First-principles data

Ce₂OsRhAs₂O₂ (#115) / r²SCAN / cell volume per atom: 17.3 Å³/atom
FrPdPo (#12) / r2SCAN+rVV10 / cell volume per atom: 37.4 Å³/atom
C₁₀H₁₀Br₂Cl₄N₂O₂U (#12) / r2SCAN+rVV10 / cell volume per atom: 14.5 Å³/atom [expt.: volume 15.11 Å³/atom (293 K, diffraction)]
Sr₂Rh₄IrSn₃ (#115) / r²SCAN / cell volume per atom: 21.3 Å³/atom
Tm₂Mo₂C₃ (#12) / r²SCAN / cell volume per atom: 14.3 Å³/atom
Sc₂Ir₅Si₃ (#36) / r²SCAN / cell volume per atom: 14.9 Å³/atom
Y₄GeSi₃ (#25) / r²SCAN / cell volume per atom: 22.0 Å³/atom
FeVO4 (Imma) / r2SCAN+U / cell volume per atom: 10.5 Å³/atom [expt.: FeVO4 (Cmcm): volume 11.86 Å³/atom (diffraction)]
Ba₂NbWO₆ (#225) / r2SCAN+U / cell volume per atom: 13.9 Å³/atom
Fr₃NbTeS₃ (#160) / r2SCAN+rVV10 / cell volume per atom: 39.6 Å³/atom
IrPd₅ (#65) / r²SCAN / cell volume per atom: 14.8 Å³/atom
CaMg14Hf (P4/mmm) / r²SCAN / cell volume per atom: 23.2 Å³/atom